Computed values

Calculations on TiV2C2 [Immm] with r2SCAN+rVV10 (remark: doubtful: it includes the strain energy of another functional's geometry) yield a heat of formation of -0.8 eV atom⁻¹.
Calculations on KSnAs [#186] (ε_biax = -2% in the (10-10) plane) with DFT (PBEsol) yield an atomic volume of 30 A^3/atom. Measurements on unstrained KSnAs (P63mc) find a volume of 31.21 Å³/atom (diffraction).
Calculations on AgAuGa8 [C222] with rVV10 (remark: doubtful) yield an electronic density of states near the Fermi level (within about 0.2 eV) of 0.388 states/eV per atom.
With r2SCAN+D4, we obtain for C4H8N10O8 [#2] (under 2 GPa pressure) an atomic volume of 9 A^3/atom. When C4H8N10O8 (P-1) at ambient pressure is measured, the volume is 9.79 Å³/atom (296 K, diffraction).
Calculations on Ba2ScBiN6 [#123] (+1.6% uniaxial deformation along [110]) with r2SCAN+SOC yield an electronic density of states near the Fermi level (within about 0.2 eV) of 1.058 states/eV per atom, a strain energy of 0.609 meV atom⁻¹ and a uniaxial stress (tension positive) of 0.865 GPa.
With r2SCAN+rVV10, we obtain for AgC4N3 [#46] a median optical transition energy of 6.815 eV.
Calculations on Ga5AlP2Sb4 [#5] with DFT (r2SCAN) yield a lattice parameter along the a axis of 17.63 angstrom, a unit-cell parameter b of 5.921 angstrom, a unit cell dimension c of 5.906 angstrom, a mass density of 4.981 g/cm3, a nearest-neighbor distance averaged over all atoms of 2.475 angstrom and an angle between the a and c axes of the conventional cell of 90.03 deg.
With hybrid DFT (HSE06), we obtain for SnSi4O9 [#5] (under 6 GPa pressure) a calculated minimum direct energy gap of 4.456 eV and a harmonic mean of the directional hole effective masses of 2.411 m_e.
With DFT (PBEsol), we obtain for Sr2RhCoSi2 [#115] (ε_biax = +3.6% in the (001) plane) an electronic density of states near the Fermi level (within about 0.2 eV) of 0.736 states/eV per atom and an avg. in-plane stress (+ = tension) of 4.183 GPa.
With TM, we obtain for HfV2NiSi2 [R-3m] (on the lattice of TiV2NiSi2) a calculated energy band gap of 0.0 eV.
Calculations on In3AsS3 [P21/m] with HISS+SOC (remark: doubtful) yield a calculated minimum direct energy gap of 0.611 eV.
With hybrid DFT (HSE06), we obtain for Cu7Ag [Fm-3m] (remark: without LO-TO splitting) a highest-frequency Γ mode without LO–TO splitting of 242 cm-1.
Calculations on BeAg2VSe4 [#82] with hybrid DFT (HSE06) yield a highest spin moment of any atom of 1.254 μ_B.
With DFT (r2SCAN), we obtain for FeCo5Ga6 [#71] a heat of formation of -0.2 eV atom⁻¹.
Calculations on Sc2VAsO8 [#38] with hybrid DFT (HSE06) yield an atomic volume of 13 A^3/atom.
Calculations on MgSnSeTe [P63mc] (on the lattice of CdSnSeTe) with GLLB-SC yield an average electron effective mass of 0.41 m_e.
Calculations on VMoSiC3 [#156] with SCAN yield an electronic density of states near the Fermi level (within about 0.4 eV) of 0.510 states/eV per atom, a DOS spin polarization near EF of 19.37 % and a highest spin moment of any atom of 0.640 μ_B.
With MACE-MPA-0 (machine-learned potential), we obtain for Mg2HgZnS4 [#8] a bulk modulus B of 58 GPa.
Calculations on YGe [#194] (initial structure: NiAs type) with optB88-vdW yield a heat of formation of -0.7 eV atom⁻¹.
With optB88-vdW, we obtain for CsAgBr2 [P4/nmm] an average electron effective mass of 0.27 m_e.
With GLLB-SC, we obtain for alpha-BaCu2Se2 (ε_biax = -1.5% in the (001) plane) a calculated minimum direct energy gap of 1.560 eV. In experiments on BaCu2Se2 (Pnma), the optical gap is 1.8 eV (roughly, at room temperature, by optical transmission and diffuse reflectance, on a polycrystal).
With r2SCAN+rVV10, we obtain for CdAl2O4 [Imma] an atomic volume of 10 A^3/atom.
Calculations on YGa2AlN4 [#12] with PET-OMat-S (machine-learned potential) yield an atomic volume of 11 A^3/atom.
Calculations on SbGaS2Se [#8] with DFT (PBEsol) yield a lowest zone-centre optic mode frequency (negative when imaginary) of 47.21 cm-1.
Calculations on PdSi2 [#139] with PET-MAD-S 1.6 (machine-learned potential) (remark: doubtful: it relaxed to a cell whose proportions differ from the given one's by over 8%) yield a total energy with respect to the C2/m structure of 178.7 meV atom⁻¹.
With DFT (PBEsol), we obtain for MoRu6Co3 [P3m1] (+2% biaxial strain in the (10-10) plane) a magnetic moment per atom of 0.4 Bohr magnetons per atom.
With DFT (PBEsol), we obtain for ScTa5 [Cm] (at 1 GPa) an electronic density of states near the Fermi level (within about 0.2 eV) of 1.099 states/eV per atom.
Calculations on LuPt2Al [#225] (at the lattice parameters of ScPt2Al) with r2SCAN+SOC yield an electronic density of states near the Fermi level (within about 0.2 eV) of 0.390 states/eV per atom and an average band velocity magnitude at EF of 7.994 10⁵ m/s.
With HSE12, we obtain for C10H14O4Pt [P-1] (at 1.5 GPa) an average electron effective mass of 2.34 m_e.
With PBEsol+D3, we obtain for Sr2ZnAsSb [Cmc21] (remark: doubtful: it includes the strain energy of another functional's geometry) a heat of formation of -0.9 eV atom⁻¹.
With DFT (r2SCAN), we obtain for Mo2Co3Al [#65] (under 6 GPa pressure) a maximum first-shell bond length around aluminum of 2.682 angstrom and a ΔV/V0 of -2.284 %.
Calculations on Cu3LaAs2 [#164] with DFT (LDA) yield an atomic volume of 16 A^3/atom.